With PBEsol, we obtain for K2CoSnO4 (I-4) (remark: doubtful: two programs disagree under PBEsol) a density of states N(E) averaged over approximately EF ± 0.4 eV of 0.216 states/eV per atom.

Calculations on Ba2AgZn7 (P-4m2) with r2SCAN yield a density of states N(E) averaged over approximately EF ± 0.4 eV of 0.572 states/eV per atom.

With SOGGA, we obtain for Ni6ZnAl8 (R-3) (remark: doubtful) a density of states N(E) averaged over approximately EF ± 0.4 eV of 0.344 states/eV per atom.

Calculations on Mg6Pd2Cu (P-3m1) with HSE06 yield a density of states N(E) averaged over approximately EF ± 0.4 eV of 0.286 states/eV per atom.

Calculations on PdPtAuZn (I4/mmm) with HSE06 yield a density of states N(E) averaged over approximately EF ± 0.4 eV of 0.236 states/eV per atom.

With r2SCAN, we obtain for neutral La on the Ca site in CaLa2Te3 (P-3m1) (supercell of 24 atoms) a density of states N(E) averaged over approximately EF ± 0.4 eV of 0.553 states/eV per atom.

Calculations on ZnPbS2 (P4/mmm) with WC yield a density of states N(E) averaged over approximately EF ± 0.4 eV of 0.209 states/eV per atom.

With r2SCAN+SOC, we obtain for ZnGa8Al2 (P4/mmm) a density of states N(E) averaged over approximately EF ± 0.4 eV of 0.354 states/eV per atom.

Calculations on Cu3Au-type MnNi3 with LDA yield a density of states N(E) averaged over approximately EF ± 0.4 eV of 1.278 states/eV per atom, a spin polarisation near the Fermi level of 23.22 % and a maximum atom-resolved spin moment of 2.895 μB. In experiments on it, the ordered moment is 3.5 μB (for Mn, neutron diffraction).

Calculations on a neutral O interstitial in Cs2KCdF6 (C2/m) (30-atom cell) with r2SCAN yield a density of states N(E) averaged over approximately EF ± 0.4 eV of 0.556 states/eV per atom.

Calculations on a Ti dopant on a Zr site (12-fold site) in Zr3Ni4Si4 (Immm) (1 of 9 replaced) with PBEsol yield a density of states N(E) averaged over approximately EF ± 0.4 eV of 0.432 states/eV per atom.

Calculations on Sn2Ge5 (P1) with r2SCAN yield a density of states N(E) averaged over approximately EF ± 0.4 eV of 0.043 states/eV per atom.

With PBEsol, we obtain for neutral Sb on the Sn site in Pd3AuSn2Sb6 (R-3) (supercell of 24 atoms) a density of states N(E) averaged over approximately EF ± 0.4 eV of 0.411 states/eV per atom.

Calculations on Hf3Sc3Mn2Ru4 (I4/mmm) with r2SCAN yield a density of states N(E) averaged over approximately EF ± 0.4 eV of 0.579 states/eV per atom, a spin polarisation near the Fermi level of -49.43 % and a maximum atom-resolved spin moment of 3.065 μB.

With optB88-vdW, we obtain for a W dopant on a Nb site in ZrNbRuC (P-6m2) (1 of 8 replaced) a density of states N(E) averaged over approximately EF ± 0.4 eV of 0.638 states/eV per atom.

Calculations on Ti4SnN2O (Amm2) with HSE06 yield a density of states N(E) averaged over approximately EF ± 0.4 eV of 0.398 states/eV per atom.